Simulation summary

* klockmannite CuSe in P63/mmc, +3% biaxial strain in the (0001) plane, other dimensions held: GGA-PBE computed band gap 0.00 eV
* Al3B3N5As in Amm2: rev-vdW-DF2 formation energy -0.40 eV per atom
* face-centered cubic iridium: PW91 density of states within about 0.2 eV of the Fermi level 0.900 states/eV per atom, mean Fermi velocity 8.006 10⁵ m/s
* Ag2PbGeS4 in C2/m: LAK (remark: doubtful: it includes the strain energy of another functional's geometry) formation energy -0.23 eV per atom; vs expt.: Ag2PbGeS4 (phase not stated): formation enthalpy -303.6 kJ/mol (298 K, saturated solid solution based on the compound, extrapolated from 240-290 C, EMF)
* Sb2SeTe2, sheet, +0.75% uniaxial strain along a shortest lattice vector: GGA-PBEsol computed smallest direct gap 0.818 eV
* AlGa2As3 in P3m1: GW (G0W0 from PBE) computed smallest direct gap 1.272 eV
* tiemannite (mercury selenide), biaxially strained by -1.2% in the (001) plane: GGA-PBEsol volume 28.8 Å³ per atom; vs expt.: unstrained HgSe (F-43m): volume 27.98 Å³/atom (diffraction)
* clinoenstatite-type magnesium metagermanate: r²SCAN computed smallest direct gap 3.477 eV; vs expt.: MgGeO3 (Pbca): optical gap 5.68 eV (polycrystal, 295 K, diffuse reflectance)
* Ce3HfO8 in P4/mmm, at 1.5 GPa: GGA-PBE volume 12.8 Å³ per atom
* cubic strontium titanate in Pm-3m, +2% [001] uniaxial strain: GGA-PBE lowest optical phonon at the zone centre (negative if imaginary) -207.6 cm⁻¹
* WMoP2I2 in Pmc21, +2% [001] uniaxial strain: r2SCAN+D3(BJ) volume 22.6 Å³ per atom
* CrN (chromium nitride) in P-6m2, biaxially strained by -2.4% in the (11-20) plane: TPSS density of states within about 0.2 eV of the Fermi level 0.723 states/eV per atom, mean Fermi velocity 3.342 10⁵ m/s
* ZrTiO4 (zirconium titanate) in Pmma, biaxially strained by -1.5% in the (001) plane: HSE computed band gap 3.71 eV; vs expt.: unstrained ZrTiO4 (alloy, Pbcn): band gap 3.65 eV (diffuse reflectance at room temperature)
* HfSi2C3 in Imm2: PET-OMAD-S (machine-learned potential) lowest optical phonon at the zone centre (negative if imaginary) 98.17 cm⁻¹
* ZrTaCN in P3m1, biaxially strained by -1% in the (0001) plane: r2SCAN+rVV10 density of states within about 0.2 eV of the Fermi level 0.209 states/eV per atom, mean Fermi velocity 5.447 10⁵ m/s
* Pb3Si5 in Amm2: PET-MAD-S 1.6 (machine-learned potential) volume 27.0 Å³ per atom
* Al2AsSb in P-4m2: PBE+D3 hole mass (harmonic mean over directions) 0.185 m_e, shear modulus (Hill average) 34.10 GPa, Young's modulus (Hill average) 85.93 GPa, elastic constant C11 111.7 GPa, elastic constant C12 23.10 GPa
* t-zirconia, biaxially strained by -1% in the (001) plane: vdW-DF-cx computed band gap 3.98 eV; vs expt.: unstrained ZrO2 (tetragonal, P42/nmc): band gap 5.8 eV
* HfSn3Se8 in I-42m: SCAN (remark: doubtful: it includes the strain energy of another functional's geometry) formation energy -0.43 eV per atom
* TbNiSb in F-43m: LDA largest spin moment on one atom 5.783 μB
* Sn2Si2CGe3 in Amm2, +1.5% [010] uniaxial strain: GGA-PBEsol longest distance from Sn to its first shell of neighbours 2.536 Å, mean transverse strain -0.601 %
* SrCaFeNbO6 in F-43m, under 20 GPa pressure: GGA-PBE lattice constant a 7.548 Å, density 5.752 g/cm³, mean distance to the nearest neighbour 2.016 Å, shortest distance from Ca to its first shell of neighbours 2.669 Å, longest distance from Ca to its first shell of neighbours 2.669 Å, change in volume -11.33 %
* GaB3P4 in Amm2, atomic ordering with Imm2 symmetry: GGA-PBEsol density 3.460 g/cm³, mean distance to the nearest neighbour 2.014 Å, lattice constant a 3.341 Å, lattice constant b 6.757 Å, lattice constant c 9.611 Å
* double perovskite La2CrFeO6 in R-3: GGA-PBEsol lattice constant a 5.519 Å, lattice constant c 13.19 Å, density 6.899 g/cm³, mean distance to the nearest neighbour 2.032 Å, shortest distance from Cr to its first shell of neighbours 1.932 Å, longest distance from Cr to its first shell of neighbours 1.932 Å